First-principles data

Calculations on CePt2 (space group Fd-3m) with PBE0 yield a spin magnetic moment μ_S on the cerium atom of 1.00 μB.
With AM05, we obtain for C2 Ce1 Ni1 (space group Amm2) a spin magnetic moment μ_S on the cerium atom of 0.00 μB. When it is measured, the ordered moment is 0.25 μB (orthorhombic C2 Ce1 Ni1 type, for Ce, neutron diffraction).